Calculated properties

## TiCrB$_3$ (Cmcm)
DFT-PBE results
mean atomic volume: 8.5 Å3/atom

## TmPtSi (Pnma)
DFT-PBE results
mean atomic volume: 18.2 Å3/atom

## Gd3Mg5Tl4 (P2/m)
DFT (LDA) results
mean atomic volume: 23.5 Å3/atom

## Na$_2$ScInBr$_6$ (P$\bar{3}$)
r²SCAN+rVV10 results
mean atomic volume: 30.4 Å3/atom

## KFeCr$_2$O$_8$ (C2/m)
r²SCAN+U results
mean atomic volume: 15.1 Å3/atom

## aluminum orthoniobate (AlNbO$_4$) (Pnnm)
r²SCAN+rVV10 results
mean atomic volume: 11.3 Å3/atom

## Y$_3$BiSe$_6$ (Pm)
r²SCAN+rVV10 results
mean atomic volume: 25.1 Å3/atom

## MgBe2N2 (I4/mmm)
r²SCAN+rVV10 results
mean atomic volume: 10.6 Å3/atom
experiment: MgBe2N2 (P-3m1): volume = 7.70 Å³/atom (diffraction)

## Fe$_2$BeGa (I4/mmm)
DFT (r2SCAN) results
mean atomic volume: 11.4 Å3/atom

## K$_4$Th$_3$O$_8$ (R$\bar{3}$m)
DFT-PBE results
mean atomic volume: 20.0 Å3/atom

## MgTeO3 (P63mc)
DFT-PBE results
mean atomic volume: 15.4 Å3/atom

## Pb$_2$SnC$_{12}$F$_6$ (P1)
r²SCAN+rVV10 results
mean atomic volume: 12.3 Å3/atom

## KTi2VO6 (P-1)
r²SCAN+rVV10 results
mean atomic volume: 13.0 Å3/atom

## AgCd$_3$SeI$_5$ (Cm)
hybrid DFT (HSE06) results
mean atomic volume: 39.2 Å3/atom

## Li$_2$NiCoO$_4$ (C2/m)
r²SCAN+U results
mean atomic volume: 8.1 Å3/atom

## YbSBr (Pmmn)
r²SCAN+rVV10 results
mean atomic volume: 27.9 Å3/atom

## In$_9$Pb$_2$Bi$_9$ (Pmm2)
DFT (r2SCAN) results
mean atomic volume: 39.0 Å3/atom

## Cs$_2$CuFe(CN)$_6$ (Fm$\bar{3}$m)
r²SCAN+rVV10 results
mean atomic volume: 16.8 Å3/atom

## cobaltous oxide (CoO) (R$\bar{3}$m)
r²SCAN+U results
mean atomic volume: 11.5 Å3/atom
experiment: CoO (Fm-3m): volume = 9.68 Å³/atom (diffraction)

## BAsO$_3$ (Pbcm)
DFT (r2SCAN) results
mean atomic volume: 12.7 Å3/atom

## NaTiO(PO$_4$) (Cc)
DFT (r2SCAN) results
mean atomic volume: 11.3 Å3/atom

## PbMg(CO$_3$)$_2$ (R$\bar{3}$)
r²SCAN+rVV10 results
mean atomic volume: 11.5 Å3/atom

## C15 LaMg$_2$ (Fd$\bar{3}$m)
DFT-PBE results
mean atomic volume: 28.3 Å3/atom
experiment: volume = 28.27 Å³/atom (diffraction)

## Ta$_4$Os$_2$Ge$_3$ (Ima2)
DFT (r2SCAN) results
mean atomic volume: 15.8 Å3/atom